crystal, space group, case, method, remark, result, experiment
MgGeP₂, Pna2₁, "(010)-oriented surface, 16.3 Å film", PBE, -, electron affinity 4.1 eV, -
ordered Zr₀.₂₅Ti₀.₇₅O₂, C222, -, PBE, -, calculated band gap 2.2 eV, -
CrVO4, I41md, -, PBE, -, lattice constant a 6.441 Å; lattice constant c 5.740 Å; density 4.656 g/cm³; mean distance to the nearest neighbour 1.874 Å; shortest distance between two atoms 1.832 Å, -
α-quartz SiO₂, -, -, HSE06@PBE, -, calculated smallest direct gap 7.970 eV, "SiO2 (P42/mnm): optical gap 8.75 eV (single crystal, 290 K, optical absorption threshold)"
InPS4, I-4, "neutral In vacancy, 30-atom cell", HSE06@PBE, -, calculated widest gap near the Fermi level 1.873 eV; calculated gap between filled and empty levels 0.826 eV, undoped InPS4 (I-4): band gap 3.44 eV
ordered Ta₁.₅Nb₀.₅O₅, Cm, -, PBE, -, lattice constant a 7.736 Å; lattice constant b 7.775 Å; lattice constant c 6.856 Å, -
rock-salt LaAs, -, "(001)-oriented surface, 15.5 Å film", PBE+SOC, -, electron affinity 3.7 eV, -
ordered AlTe₀.₂₅Se₀.₅S₀.₂₅, P3m1, "neutral missing S atom, 32-atom cell, from the pure elements", LAK, doubtful: it includes the strain energy of another functional's geometry, formation energy 4.4 eV, -
fluorite-type CoSi₂, Fm-3m, "(111)-oriented surface, 18.4 Å film", PBEsol, -, surface energy 1.8 J/m2, -
Ba3Ac, P63/mmc, "neutral Ac vacancy, 24-atom cell", r2SCAN, -, mean outward shift of the defect site's first shell of neighbours -0.002 Å; largest shift of a host atom 0.098 Å, -
IrRh₂Al₃, C2/m, "(001)-oriented surface, 6.3 Å film", PET-OMat-S (machine-learned potential), -, surface energy 1.8 J/m2, -
Ni₂CuAg₃, Amm2, -, r2SCAN+rVV10, -, calculated band gap 0.0 eV, -